According to Stillinger-Weber (force field), the cadmium mercury zinc telluride CdHg4ZnTe6 [Cm] has a shear modulus (Hill average) of 16.28 GPa, a Young's modulus (Hill average) of 43.50 GPa, a Poisson's ratio (Hill average) of 0.336, a longitudinal speed of sound in a polycrystal of 2.990 km/s, a transverse speed of sound in a polycrystal of 1.487 km/s and an elastic Debye temperature of 155.2 K. According to r2SCAN, SnCd3Se2Te2 [Pmmm] (in the unit cell of Pb3SnSe2Te2) has a computed band gap of 0.00 eV. According to PBEsol, wurtzite BP (under 2.5 GPa) has a computed smallest direct gap of 2.695 eV. Measurements on BP (F-43m) find a smallest direct gap of 4.25 eV (film, photo- and electroreflectance). According to r2SCAN, ferroelectric orthorhombic HfO2 has a computed band gap of 4.95 eV. Experimentally, HfO2 (phase not stated) has a band gap of 5.8 eV (approximate). According to PBE, K2GeBr6 [P4/mnc] has a computed smallest direct gap of 0.979 eV. According to PBEsol, Pt4GeSi3 [Pm] (in the unit cell of Ni4GeSi3) has a density of states within about 0.2 eV of the Fermi level of 0.211 states/eV per atom. According to PBE, the cesium thallium iodide CsTlI3 [Pm-3m] has a density of 4.802 g/cm³, a mean distance to the nearest neighbour of 3.403 Å, a lattice constant a of 6.285 Å and a mean distance from the I site to its 2 nearest neighbours of 3.143 Å. At the PBE level, Mg5S3SeTe [Imm2] (remark: doubtful) shows a hole mass (harmonic mean over directions) of 0.658 m_e. According to PBEsol, GaBNSb [P-6m2] (remark: doubtful) has a density of states within about 0.2 eV of the Fermi level of 0.023 states/eV per atom. At the vdW-DF-cx level, Sn3Ge3N8 [R3] (-2.4% biaxial strain parallel to (0001), zero out-of-plane strain) shows a computed band gap of 1.08 eV. According to PBE+D3(BJ), 1T-VS2 [P-3m1] (on the lattice of PtS2) has a density of states within about 0.2 eV of the Fermi level of 0.947 states/eV per atom, a mean Fermi velocity of 1.784 10⁵ m/s, a spin polarisation near the Fermi level of 85.14 % and a largest spin moment on one atom of 1.189 μB. According to MACE-MPA-0 (machine-learned potential), the zinc hafnium tantalum oxide ZnHfTa2O8 [P2] has a shear modulus (Hill average) of 61.89 GPa, a Young's modulus (Hill average) of 164.5 GPa, a Poisson's ratio (Hill average) of 0.329, a longitudinal speed of sound in a polycrystal of 5.350 km/s, a transverse speed of sound in a polycrystal of 2.700 km/s and an elastic Debye temperature of 394.1 K. At the HSE06@PBE level, Si3C5 [Cm] (remark: doubtful: the step to a band edge, which was taken from another method's bands, may not hold here) shows a computed smallest direct gap of 1.134 eV. According to LDA, NiCu intermetallic [Cmmm] has a volume of 10.5 Å³ per atom. At the PBE level, PdCs2I2F4 [C2/m] (under uniaxial strain of +1% in the [010] direction) shows a volume of 32.2 Å³ per atom. At the GFN1-xTB (tight binding) level, Pb5STe4 [I4/mmm] (under biaxial strain of +0.75% in the (001) plane) shows a volume of 29.1 Å³ per atom. At the PBEsol level, the sodium lithium chloride NaLiCl2 [P4/mmm] shows a lattice constant a of 3.804 Å, a lattice constant c of 5.376 Å, a density of 2.152 g/cm³ and a mean distance to the nearest neighbour of 2.688 Å. At the PET-OMat-S (machine-learned potential) level, the indium gallium nitride InGaN2 [Pmn21] shows a volume of 13.8 Å³ per atom. At the PET-OMat-S (machine-learned potential) level, W4Pt3 [I4mm] shows a shear modulus (Hill average) of 63.33 GPa, a Young's modulus (Hill average) of 176.1 GPa, a Poisson's ratio (Hill average) of 0.390, a longitudinal speed of sound in a polycrystal of 4.221 km/s, a transverse speed of sound in a polycrystal of 1.790 km/s and an elastic Debye temperature of 239.9 K. According to PBE, a freestanding sheet of tungsten zirconium sulfide WZrS4 (uniaxially strained in-plane by -0.5%, normal to a shortest lattice vector) has a transverse strain in the plane of 0.136 %. At the EAM (force field) level, Fe2CoNi intermetallic [P4/mmm] (+2% biaxial strain parallel to (001), zero out-of-plane strain) shows an energy relative to the unstrained cell of 9.032 meV/atom and a mean in-plane stress, positive in tension of 6.168 GPa. According to LDA, the manganese tungsten phosphide MnWP2 [P-6m2] (under 3 GPa) has a density of states within about 0.4 eV of the Fermi level of 0.553 states/eV per atom and a largest spin moment on one atom of 1.323 μB. According to PBE, the tin oxide SnO2 [Fd-3m] has a static permittivity of 7.5. In the lab, SnO2 (P42/mnm) shows a static permittivity of 9 (ceramic). According to r2SCAN, Pd2Ni2GeSi [P-6m2] has an energy of formation of -0.26 eV per atom. According to MACE-MPA-0 (machine-learned potential), HfZr2SiO8 [Amm2] (remark: without LO-TO splitting) has a top optical phonon of 824 cm⁻¹. At the LDA (VWN) level, a freestanding sheet of PbSiSe2Te shows a density of states within about 0.2 eV of the Fermi level of 0.384 states/eV per atom. According to LDA, Na2Mn3VO8 [R-3m] has a net moment of 0.68 μB per atom. At the PW91+SOC level, the zirconium titanium silicide ZrTiSi2 [Pmmm] shows a density of states within about 0.2 eV of the Fermi level of 0.533 states/eV per atom and a mean Fermi velocity of 4.343 10⁵ m/s. According to PBE, Pd2GeSi [P4mm] has a volume of 15.4 Å³ per atom. At the PBEsol level, LiHg [Pm-3m] (on the lattice of LiMg) shows an elastic constant C44 of 19.86 GPa, a Poisson's ratio (Hill average) of 0.233, a longitudinal speed of sound in a polycrystal of 2.007 km/s, a transverse speed of sound in a polycrystal of 1.184 km/s and an elastic Debye temperature of 144.4 K. According to LDA, the lithium cobalt chloride Li2CoCl4 [Cmmm] (under biaxial strain of -4.5% in the (001) plane) has a net moment of 0.43 μB per atom. In the lab, unstrained Li2CoCl4 (Cmmm) shows a saturation moment per atom of 0.34 μB (powder, in a saturating field, 2.5 K, SQUID magnetisation at 70 kOe). According to LDA, Fe3Zn intermetallic [Pm-3m] has a bulk modulus of 204 GPa.